Calculated properties

Formula & Symmetry & experiment & Functional & Result \\
\hline
Cu2AuSn4 & R-3m & - & DFT (r2SCAN) & free-carrier plasma frequency 7.21 eV; Fermi-surface rms average of v_F 11.1 ×10⁵ m/s; λ × ρ_0 11.1 ×10⁻¹⁶ Ω m²; minimum unscreened plasma frequency 6.61 eV; maximum plasma frequency 7.49 eV; ρλ product along the best axis 10.3 ×10⁻¹⁶ Ω m² \\
Sr3Al2VO9 & P-3m1 & - & DFT (r2SCAN) & free-carrier plasma frequency 1.55 eV; Fermi-surface rms average of v_F 2.20 ×10⁵ m/s; λ × ρ_0 46.2 ×10⁻¹⁶ Ω m²; minimum unscreened plasma frequency 0.45 eV; maximum plasma frequency 1.87 eV; ρλ product along the best axis 31.8 ×10⁻¹⁶ Ω m² \\
Au8ZnIn2 & Immm & - & DFT (r2SCAN) & free-carrier plasma frequency 6.93 eV; Fermi-surface rms average of v_F 11.3 ×10⁵ m/s; λ × ρ_0 12.0 ×10⁻¹⁶ Ω m²; minimum unscreened plasma frequency 5.94 eV; maximum plasma frequency 7.74 eV; ρλ product along the best axis 9.81 ×10⁻¹⁶ Ω m² \\
Ti2MnPt & P4/mmm & - & DFT (r2SCAN) & free-carrier plasma frequency 4.64 eV; Fermi-surface rms average of v_F 4.36 ×10⁵ m/s; λ × ρ_0 10.6 ×10⁻¹⁶ Ω m²; minimum unscreened plasma frequency 3.55 eV; maximum plasma frequency 5.10 eV; ρλ product along the best axis 9.31 ×10⁻¹⁶ Ω m² \\
SrLaSn2 & P4/mmm & - & DFT (r2SCAN) & free-carrier plasma frequency 4.89 eV; Fermi-surface rms average of v_F 7.34 ×10⁵ m/s; λ × ρ_0 16.3 ×10⁻¹⁶ Ω m²; minimum unscreened plasma frequency 3.34 eV; maximum plasma frequency 5.51 eV; ρλ product along the best axis 13.4 ×10⁻¹⁶ Ω m² \\
SnSbP & Cm & - & r2SCAN+rVV10 & free-carrier plasma frequency 3.24 eV; Fermi-surface rms average of v_F 7.48 ×10⁵ m/s; λ × ρ_0 37.2 ×10⁻¹⁶ Ω m²; minimum unscreened plasma frequency 2.30 eV; maximum plasma frequency 3.90 eV; ρλ product along the best axis 26.1 ×10⁻¹⁶ Ω m² \\
MnCr2IrO8 & Cmmm & - & r2SCAN+U & free-carrier plasma frequency 1.48 eV; Fermi-surface rms average of v_F 1.82 ×10⁵ m/s; λ × ρ_0 44.4 ×10⁻¹⁶ Ω m²; minimum unscreened plasma frequency 0.93 eV; maximum plasma frequency 1.79 eV; ρλ product along the best axis 32.6 ×10⁻¹⁶ Ω m² \\
Cu4AgZn8 & I4/mmm & - & DFT (r2SCAN) & free-carrier plasma frequency 5.67 eV; Fermi-surface rms average of v_F 9.22 ×10⁵ m/s; λ × ρ_0 15.0 ×10⁻¹⁶ Ω m²; minimum unscreened plasma frequency 5.50 eV; maximum plasma frequency 5.75 eV; ρλ product along the best axis 14.9 ×10⁻¹⁶ Ω m² \\
Ag5InSn & P4/mmm & - & DFT (r2SCAN) & free-carrier plasma frequency 7.47 eV; Fermi-surface rms average of v_F 11.6 ×10⁵ m/s; λ × ρ_0 10.5 ×10⁻¹⁶ Ω m²; minimum unscreened plasma frequency 7.41 eV; maximum plasma frequency 7.59 eV; ρλ product along the best axis 10.3 ×10⁻¹⁶ Ω m² \\
CoRh2Te4 & C2/m & - & DFT (r2SCAN) & free-carrier plasma frequency 2.35 eV; Fermi-surface rms average of v_F 4.30 ×10⁵ m/s; λ × ρ_0 40.0 ×10⁻¹⁶ Ω m²; minimum unscreened plasma frequency 1.62 eV; maximum plasma frequency 3.08 eV; ρλ product along the best axis 22.0 ×10⁻¹⁶ Ω m² \\
TaFe5Pt6 & Cmmm & - & DFT (r2SCAN) & free-carrier plasma frequency 4.82 eV; Fermi-surface rms average of v_F 4.91 ×10⁵ m/s; λ × ρ_0 11.6 ×10⁻¹⁶ Ω m²; minimum unscreened plasma frequency 4.76 eV; maximum plasma frequency 4.90 eV; ρλ product along the best axis 10.8 ×10⁻¹⁶ Ω m² \\
La6Mg5Bi & Cmmm & - & DFT (r2SCAN) & free-carrier plasma frequency 1.99 eV; Fermi-surface rms average of v_F 2.52 ×10⁵ m/s; λ × ρ_0 32.6 ×10⁻¹⁶ Ω m²; minimum unscreened plasma frequency 1.86 eV; maximum plasma frequency 2.12 eV; ρλ product along the best axis 28.4 ×10⁻¹⁶ Ω m² \\
AuCu3-type ThSn3 & Pm-3m & - & DFT (r2SCAN) & free-carrier plasma frequency 7.13 eV; Fermi-surface rms average of v_F 8.56 ×10⁵ m/s; λ × ρ_0 8.84 ×10⁻¹⁶ Ω m² \\
La12Ni5Bi & Immm & - & DFT (r2SCAN) & free-carrier plasma frequency 1.97 eV; Fermi-surface rms average of v_F 2.16 ×10⁵ m/s; λ × ρ_0 29.4 ×10⁻¹⁶ Ω m²; minimum unscreened plasma frequency 1.80 eV; maximum plasma frequency 2.07 eV; ρλ product along the best axis 25.9 ×10⁻¹⁶ Ω m² \\
Zr2Ir2Ga & C2/c & - & DFT (r2SCAN) & free-carrier plasma frequency 3.24 eV; Fermi-surface rms average of v_F 3.20 ×10⁵ m/s; λ × ρ_0 16.3 ×10⁻¹⁶ Ω m²; minimum unscreened plasma frequency 2.44 eV; maximum plasma frequency 4.07 eV; ρλ product along the best axis 11.2 ×10⁻¹⁶ Ω m² \\
CoCuP & P4/nmm & - & DFT (r2SCAN) & free-carrier plasma frequency 4.26 eV; Fermi-surface rms average of v_F 3.58 ×10⁵ m/s; λ × ρ_0 11.0 ×10⁻¹⁶ Ω m²; minimum unscreened plasma frequency 3.42 eV; maximum plasma frequency 4.62 eV; ρλ product along the best axis 9.82 ×10⁻¹⁶ Ω m² \\
NiSi & Pmmn & NiSi (Pnma): plasma energy 3.8 eV (Drude fit to optical constants) & DFT (r2SCAN) & free-carrier plasma frequency 5.04 eV; Fermi-surface rms average of v_F 6.61 ×10⁵ m/s; λ × ρ_0 13.6 ×10⁻¹⁶ Ω m²; minimum unscreened plasma frequency 4.79 eV; maximum plasma frequency 5.40 eV; ρλ product along the best axis 11.1 ×10⁻¹⁶ Ω m² \\
ScZrMo2C3 & Cm & - & DFT (r2SCAN) & free-carrier plasma frequency 3.48 eV; Fermi-surface rms average of v_F 4.12 ×10⁵ m/s; λ × ρ_0 17.6 ×10⁻¹⁶ Ω m²; minimum unscreened plasma frequency 3.30 eV; maximum plasma frequency 3.81 eV; ρλ product along the best axis 14.6 ×10⁻¹⁶ Ω m² \\
CaAgAu4In2 & R-3m & - & DFT (r2SCAN) & free-carrier plasma frequency 6.39 eV; Fermi-surface rms average of v_F 9.59 ×10⁵ m/s; λ × ρ_0 11.9 ×10⁻¹⁶ Ω m²; minimum unscreened plasma frequency 5.38 eV; maximum plasma frequency 6.84 eV; ρλ product along the best axis 10.7 ×10⁻¹⁶ Ω m² \\
Cr2TiSe6 & C2/m & - & r2SCAN+rVV10 & free-carrier plasma frequency 2.64 eV; Fermi-surface rms average of v_F 3.67 ×10⁵ m/s; λ × ρ_0 29.0 ×10⁻¹⁶ Ω m²; minimum unscreened plasma frequency 1.80 eV; maximum plasma frequency 3.27 eV; ρλ product along the best axis 17.3 ×10⁻¹⁶ Ω m² \\
ordered Hf0.5Zr0.5Pd3 & P6_3/mmc & - & DFT (r2SCAN) & free-carrier plasma frequency 2.88 eV; Fermi-surface rms average of v_F 5.42 ×10⁵ m/s; λ × ρ_0 36.0 ×10⁻¹⁶ Ω m²; minimum unscreened plasma frequency 2.71 eV; maximum plasma frequency 3.20 eV; ρλ product along the best axis 26.8 ×10⁻¹⁶ Ω m² \\
Ag3Au2Zn9 & C2/m & - & DFT (r2SCAN) & free-carrier plasma frequency 6.32 eV; Fermi-surface rms average of v_F 10.3 ×10⁵ m/s; λ × ρ_0 13.5 ×10⁻¹⁶ Ω m²; minimum unscreened plasma frequency 5.45 eV; maximum plasma frequency 7.48 eV; ρλ product along the best axis 9.97 ×10⁻¹⁶ Ω m² \\
Y4CuSe2S & P2/m & - & DFT (r2SCAN) & free-carrier plasma frequency 2.82 eV; Fermi-surface rms average of v_F 3.31 ×10⁵ m/s; λ × ρ_0 23.3 ×10⁻¹⁶ Ω m²; minimum unscreened plasma frequency 2.50 eV; maximum plasma frequency 3.04 eV; ρλ product along the best axis 19.8 ×10⁻¹⁶ Ω m² \\
RuZn2 & I41/amd & - & DFT (r2SCAN) & free-carrier plasma frequency 3.42 eV; Fermi-surface rms average of v_F 4.02 ×10⁵ m/s; λ × ρ_0 21.5 ×10⁻¹⁶ Ω m²; minimum unscreened plasma frequency 1.97 eV; maximum plasma frequency 3.95 eV; ρλ product along the best axis 16.4 ×10⁻¹⁶ Ω m² \\
La2PdAu3Ge4 & P-4m2 & - & DFT (r2SCAN) & free-carrier plasma frequency 4.13 eV; Fermi-surface rms average of v_F 5.73 ×10⁵ m/s; λ × ρ_0 18.0 ×10⁻¹⁶ Ω m²; minimum unscreened plasma frequency 3.28 eV; maximum plasma frequency 4.50 eV; ρλ product along the best axis 15.1 ×10⁻¹⁶ Ω m² \\
CrCoIr2 & Pmm2 & - & DFT (r2SCAN) & free-carrier plasma frequency 5.25 eV; Fermi-surface rms average of v_F 4.34 ×10⁵ m/s; λ × ρ_0 8.18 ×10⁻¹⁶ Ω m²; minimum unscreened plasma frequency 4.38 eV; maximum plasma frequency 6.02 eV; ρλ product along the best axis 6.46 ×10⁻¹⁶ Ω m² \\
NiIrAs6 & C2/m & - & DFT (r2SCAN) & free-carrier plasma frequency 2.22 eV; Fermi-surface rms average of v_F 2.94 ×10⁵ m/s; λ × ρ_0 32.4 ×10⁻¹⁶ Ω m²; minimum unscreened plasma frequency 1.99 eV; maximum plasma frequency 2.40 eV; ρλ product along the best axis 26.0 ×10⁻¹⁶ Ω m² \\
Hf2Ni5Cu2 & C2/m & - & DFT (r2SCAN) & free-carrier plasma frequency 3.56 eV; Fermi-surface rms average of v_F 3.35 ×10⁵ m/s; λ × ρ_0 14.2 ×10⁻¹⁶ Ω m²; minimum unscreened plasma frequency 2.42 eV; maximum plasma frequency 4.27 eV; ρλ product along the best axis 10.2 ×10⁻¹⁶ Ω m² \\
Ca2Au3Bi & P6/mmm & - & DFT (r2SCAN) & free-carrier plasma frequency 4.53 eV; Fermi-surface rms average of v_F 6.82 ×10⁵ m/s; λ × ρ_0 19.5 ×10⁻¹⁶ Ω m²; minimum unscreened plasma frequency 3.94 eV; maximum plasma frequency 5.54 eV; ρλ product along the best axis 15.2 ×10⁻¹⁶ Ω m² \\
ThIr3B2 & P6/mmm & - & DFT (r2SCAN) & free-carrier plasma frequency 4.89 eV; Fermi-surface rms average of v_F 6.54 ×10⁵ m/s; λ × ρ_0 14.0 ×10⁻¹⁶ Ω m²; minimum unscreened plasma frequency 2.81 eV; maximum plasma frequency 7.48 eV; ρλ product along the best axis 6.19 ×10⁻¹⁶ Ω m² \\
TiMn2Al5 & I4/mmm & - & DFT (r2SCAN) & free-carrier plasma frequency 2.87 eV; Fermi-surface rms average of v_F 4.07 ×10⁵ m/s; λ × ρ_0 26.3 ×10⁻¹⁶ Ω m²; minimum unscreened plasma frequency 1.88 eV; maximum plasma frequency 3.25 eV; ρλ product along the best axis 21.2 ×10⁻¹⁶ Ω m² \\
NiIrZnGa & F-43m & - & DFT (r2SCAN) & free-carrier plasma frequency 5.93 eV; Fermi-surface rms average of v_F 6.23 ×10⁵ m/s; λ × ρ_0 10.4 ×10⁻¹⁶ Ω m²; transport spin polarisation 13 % \\